Simulation summary

When CoF3Na (Pnma) is measured, the volume is 11.83 Å³/atom (293 K, diffraction). With r²SCAN+U, we obtain for CoF₃Na (space group P2₁/c) a volume of 11.7 Å³/atom.